Computed values

Formula  Space group  expt.  Theory  Result
YCu  Pm-3m  formation enthalpy = -39 kJ/mol, or -0.2 eV/atom  revPBE  formation energy from the elements -0.3 eV atom⁻¹
full-Heusler GaHfPd<sub>2</sub>  -  -  r2SCAN+rVV10  atomisation energy per atom 5.41 eV atom⁻¹